Computed values

Q: What does PBEsol give for a sheet of tin monoxide (+2% biaxial strain in its plane)?
A: The energy relative to the unstrained structure is 5.898 meV per atom and the mean in-plane 2D stress (positive = tensile) is 1.410 N/m.

In experiments on YFeO3 (Pnma), the volume is 11.19 Å³/atom (diffraction).
Q: What does PBEsol give for yttrium orthoferrite (P63/mmc, hexagonal) (no spin)?
A: The atomic volume is 12 A^3/atom.

Q: What does PBE give for KAu3S2 (potassium gold sulfide) (C2/m, monoclinic) (-1.5% biaxial strain in the (001) plane)?
A: The atomic volume is 28 A^3/atom.

In the lab, CsCl (Pm-3m) shows a highest zone-centre phonon of 101 cm⁻¹ (film, far-infrared transmission).
Task: estimate the PBE result for rock salt cesium chloride (Fm-3m, cubic) (remark: without LO-TO splitting).
Answer: maximum zone-center phonon frequency (no LO-TO splitting) 86 cm⁻¹

Task: estimate the PBEsol result for K2TaNbO6 (potassium tantalum niobium oxide) (Pmm2, orthorhombic).
Answer: ΔE_f -2.7 eV per atom

Task: estimate the PBEsol+D3(BJ) result for C4GePb5 (Imm2, orthorhombic) (remark: doubtful: it includes the strain energy of another functional's geometry).
Answer: ΔE_f 1.3 eV per atom

In experiments on unstrained NiTiO3 (R-3), the saturation moment per atom is 0.446 μB (in a saturating field, 1.5 K, pulsed-field magnetisation).
Task: estimate the PBE result for ilmenite nickel titanate (+1.2% uniaxial strain along [1-100]).
Answer: total magnetic moment per atom 0.4 μ_B/atom

Q: What does MACE-MPA-0 (machine-learned potential) give for the Mn-Co-Pd compound MnCoPd2 (Pmmm, orthorhombic) (+1% uniaxial strain along [001], other dimensions held)?
A: The energy relative to the unstrained structure is 1.023 meV per atom and the uniaxial stress (tension positive) is 2.255 GPa.